Crystal; Symmetry; Method; Result; observed
BaGa3AlThN6; P1, #1; r2SCAN; "electronic permittivity 6.13; lowest optical vibration at Γ 73 cm⁻¹; highest vibration at Γ, with the longitudinal shift 825 cm⁻¹; mean frequency of the polar vibrations 177 cm⁻¹"; -
Ruddlesden–Popper Sr3Ti2O7; I4/mmm; r2SCAN; "electronic permittivity 4.90; lowest optical vibration at Γ 85 cm⁻¹; highest vibration at Γ, with the longitudinal shift 743 cm⁻¹; lowest polar vibration 93 cm⁻¹; static birefringence 8.22"; electronic permittivity 4.7 (powder, infrared reflectivity fit)
CuAlF5; C2/c, #15; HSE06, on the structure from r2SCAN+U+rVV10; electronic permittivity 2.13; -
Ra3SiO; Pnma, #62; r2SCAN; "electronic permittivity 13.80; lowest optical vibration at Γ 29 cm⁻¹; highest vibration at Γ, with the longitudinal shift 276 cm⁻¹; mean frequency of the polar vibrations 100 cm⁻¹"; -
triclinic iron vanadate; P-1, #2; HSE06, on the structure from r2SCAN+U; electronic permittivity 4.50; -
FeInF5; C2/c, #15; HSE06, on the structure from r2SCAN+U; electronic permittivity 2.27; -
PZT 75/25 (Pb4Zr3TiO12); Pm, #6; r2SCANh; "electronic permittivity 5.32; lowest optical vibration at Γ 30 cm⁻¹; highest vibration at Γ, with the longitudinal shift 785 cm⁻¹"; -
Bi3S4Cl; C2/m, #12; r2SCAN; "electronic permittivity 7.40; lowest optical vibration at Γ 22 cm⁻¹; highest vibration at Γ, with the longitudinal shift 298 cm⁻¹; mean frequency of the polar vibrations 75 cm⁻¹"; -
LaZrNbO6; P312, #149; PBE0; "electronic permittivity 4.04; lowest optical vibration at Γ 66 cm⁻¹; highest vibration at Γ, with the longitudinal shift 737 cm⁻¹"; -
calcium titanium silicate (CaTiSiO5); C2/c, #15; PBE0; "electronic permittivity 3.78; lowest optical vibration at Γ -80 cm⁻¹; highest vibration at Γ, with the longitudinal shift 1021 cm⁻¹"; -
Na4ZnO3; Cc, #9; r2SCAN; "electronic permittivity 3.06; lowest optical vibration at Γ 54 cm⁻¹; highest vibration at Γ, with the longitudinal shift 596 cm⁻¹; mean frequency of the polar vibrations 94 cm⁻¹"; -
cobalt niobate (CoNb2O6); P42/mnm, #136; HSE06, on the structure from r2SCAN+U; electronic permittivity 5.50; -
Cd2Sn2GeTe3SeS; P3m1, #156; r2SCANh; "electronic permittivity 14.04; lowest optical vibration at Γ 22 cm⁻¹; highest vibration at Γ, with the longitudinal shift 270 cm⁻¹"; -
Pb2FeNbO6; R3, #146; PBEsol+U; "electronic permittivity 7.78; lowest optical vibration at Γ 58 cm⁻¹; highest vibration at Γ, with the longitudinal shift 775 cm⁻¹; mean frequency of the polar vibrations 74 cm⁻¹"; -
silver tantalate (AgTaO3); R-3c, #167; r2SCANh; "electronic permittivity 5.46; lowest optical vibration at Γ 48 cm⁻¹; highest vibration at Γ, with the longitudinal shift 945 cm⁻¹"; -
TiB2O5; Amm2; r2SCANh; "electronic permittivity 3.10; lowest optical vibration at Γ -119 cm⁻¹; highest vibration at Γ, with the longitudinal shift 1573 cm⁻¹"; -
pyrochlore gadolinium hafnate; -; HSE06, on the structure from r2SCAN; electronic permittivity 4.06; -
CaAlO(BO3); Ccc2, #37; HSEsol; "electronic permittivity 2.50; lowest optical vibration at Γ 85 cm⁻¹; highest vibration at Γ, with the longitudinal shift 1424 cm⁻¹"; -
Li2Ag3ReO6; C2/m, #12; HSE06; "electronic permittivity 6.17; lowest optical vibration at Γ 52 cm⁻¹; highest vibration at Γ, with the longitudinal shift 857 cm⁻¹"; -
Cd8ZrTi7O24; R3, #146; r2SCANh; "electronic permittivity 5.11; lowest optical vibration at Γ 75 cm⁻¹; highest vibration at Γ, with the longitudinal shift 804 cm⁻¹"; -
lutetium pyrogermanate (Lu2Ge2O7); C2/m, #12; r2SCANh; "electronic permittivity 3.21; lowest optical vibration at Γ 60 cm⁻¹; highest vibration at Γ, with the longitudinal shift 1046 cm⁻¹"; -
Hg3MoO4; P2/c, #13; r2SCAN; electronic permittivity 8.62; -
MgVO3; Pnma; HSE06, on the structure from r2SCAN+U; electronic permittivity 5.68; -
AcScO3; R-3c, #167; r2SCANh; "electronic permittivity 4.34; lowest optical vibration at Γ -50 cm⁻¹; highest vibration at Γ, with the longitudinal shift 709 cm⁻¹"; -
Sr4BeAl7O3(BO3)8F; R3; r2SCAN; "electronic permittivity 2.36; lowest optical vibration at Γ 18 cm⁻¹; highest vibration at Γ, with the longitudinal shift 1416 cm⁻¹"; -
aluminum titanate (Al2TiO5); P-1, #2; r2SCAN; "electronic permittivity 3.82; lowest optical vibration at Γ 120 cm⁻¹; highest vibration at Γ, with the longitudinal shift 949 cm⁻¹; lowest polar vibration 143 cm⁻¹; static birefringence 1.32"; -
Ba5B4O10F2; C2/c, #15; r2SCAN; "electronic permittivity 2.93; lowest optical vibration at Γ 47 cm⁻¹; highest vibration at Γ, with the longitudinal shift 1430 cm⁻¹; lowest polar vibration 56 cm⁻¹; static birefringence 0.85"; -
lutetium niobate (LuNbO4); I41/amd, #141; HSE06; "electronic permittivity 3.65; lowest optical vibration at Γ 71 cm⁻¹; highest vibration at Γ, with the longitudinal shift 933 cm⁻¹"; -
K2CdGeSe2S2; Fmm2, #42; r2SCANh; "electronic permittivity 4.54; lowest optical vibration at Γ 66 cm⁻¹; highest vibration at Γ, with the longitudinal shift 388 cm⁻¹"; -
Zr11VO24; P1, #1; HSE06, on the structure from r2SCAN+U; electronic permittivity 4.60; -
MgTe; Fm-3m; HSEsol; "electronic permittivity 7.71; lowest optical vibration at Γ 152 cm⁻¹; highest vibration at Γ, with the longitudinal shift 259 cm⁻¹"; -
BaC6Te; R3c, #161; r2SCAN; "electronic permittivity 4.64; lowest optical vibration at Γ 71 cm⁻¹; highest vibration at Γ, with the longitudinal shift 1991 cm⁻¹; mean frequency of the polar vibrations 124 cm⁻¹"; -